| compound | space group | system | theory | remark | result | measured |
|---|---|---|---|---|---|---|
| TiAg3 | P63/mmc, no. 194 | (0001) in-plane biaxial strain of +2% | r²SCAN-L | - | density of states within about 0.2 eV of the Fermi energy 0.843 states/eV per atom; spin polarization near the Fermi level 34.84 %; largest atomic spin magnetic moment 1.074 Bohr magnetons | - |
| CdSbO2F | P21/m, no. 11 | (100) in-plane biaxial strain of -0.5% | r²SCAN+D3(BJ) | - | lattice constant a 5.308 angstrom; unit-cell parameter b 3.923 angstrom; c-axis lattice parameter 7.377 angstrom; ρ 6.211 g/cm³; mean distance to the closest neighbouring atom 2.055 angstrom; shortest bond length from O to its first coordination sphere 1.956 angstrom | - |
| RuPtGa2 | Fm-3m | - | PBEsol | - | cell volume per atom 14 Å^3/atom | - |
| TiTaCu2 | Pmmm, no. 47 | - | PBEsol | - | density of states within about 0.2 eV of the Fermi energy 0.944 states/eV per atom; mean Fermi velocity ⟨v_F⟩ 3.983 10⁵ m/s; arithmetic mean of the Voigt and Reuss shear moduli 55.59 GPa; Hill Young's modulus E_H 150.0 GPa; Voigt-Reuss-Hill Poisson ratio ν_VRH 0.349; polycrystalline longitudinal sound velocity 4.786 km/s | - |
| rutile VO2 | P42/mnm | at 2.5 GPa | r2SCAN | without LO-TO splitting | highest-frequency Γ mode without LO–TO splitting 661 cm^-1 | VO2 (low-temperature phase, P21/c) at ambient pressure: highest zone-centre phonon = 710 cm⁻¹ (infrared-active, E perpendicular to a_m, infrared spectroscopy) |
| CaLuSeS | R3m, no. 160 | - | TM | doubtful: the cell isn't fully relaxed | density of states within about 0.2 eV of the Fermi energy 0.327 states/eV per atom; mean Fermi velocity ⟨v_F⟩ 6.553 10⁵ m/s | - |
| Ca2Cu2AsSb | P-6m2 | -1.2% biaxial strain in the (10-10) plane | MS-PBEl | - | cell volume per atom 22 Å^3/atom | - |
| NbMoGe4 | C2/m, no. 12 | - | HSE03 | - | calculated electronic band gap 0.0 eV | - |
| Pt4Au | I4/m, no. 87 | - | MACE-MPA-0 (machine-learned potential) | - | min. optical phonon freq. at Γ (imag. as negative) 82.44 cm^-1 | - |
| zinc blende MgSe | F-43m, no. 216 | (110) in-plane biaxial strain of -1.5% | MS1 | - | calculated electronic band gap 3.5 eV | unstrained MgSe (zinc blende, F-43m): band gap = 4.05 eV (300 K) |
| Na2LaO6I | R-3 | -1% biaxial strain in the (11-20) plane | HSE06+BSE | doubtful | ground-state direct-exciton binding energy 1.664 eV; 589 nm refractive index with excitonic contributions included 1.907 | - |
| CsVOBr3Cl | P1, no. 1 | - | HSE06 | - | mixing enthalpy with respect to C2 CsVOCl4 and C2 CsVOBr4 -1.159 meV/atom | - |
| Ti5CN4 | P-6m2, no. 187 | - | r2SCAN | - | cell volume per atom 10 Å^3/atom | - |
| ordered Nb0.5Ta0.5B | Pmc21, no. 26 | - | r2SCAN | - | density of states within about 0.2 eV of the Fermi energy 0.197 states/eV per atom | - |
| B20 NiSi | P213, no. 198 | - | vdW-DF2 | - | cell volume per atom 12 Å^3/atom | NiSi (Pnma): volume = 12.10 Å³/atom (diffraction) |
| KNaLiVSe4 | I-4 | - | r2SCAN | doubtful | static dielectric constant κ 10 | - |
| CuAl5O8 | F-43m | - | PBEsol | - | cell volume per atom 9 Å^3/atom | - |
| NbAgCu4 | F-43m, no. 216 | - | rSCAN | - | density of states within about 0.2 eV of the Fermi energy 0.477 states/eV per atom | - |
| In2Te5 | C2/m | - | rVV10 | - | cell volume per atom 36 Å^3/atom | In2Te5 (C2/c): volume = 35.19 Å³/atom (diffraction) |
| ordered FeAl1.5Ga0.5 | C2, no. 5 | (001) in-plane biaxial strain of -0.5% | HLE17 | - | calculated electronic band gap 0.0 eV | - |
| Ta3Ga | Pm-3n, no. 223 | - | MACE-MPA-0 (machine-learned potential) | - | cell volume per atom 17 Å^3/atom | - |
| YSc2In2N5 | C2/m, no. 12 | - | PBEsol | - | heat of formation -1.1 eV/atom | - |
| ZrTeH2 | R3m, no. 160 | - | HSEsol | - | calculated minimum direct energy gap 1.072 eV | - |
| NaAgLiSb | P63mc, no. 186 | (0001) in-plane biaxial strain of -1% | HSE06 | - | cell volume per atom 22 Å^3/atom | - |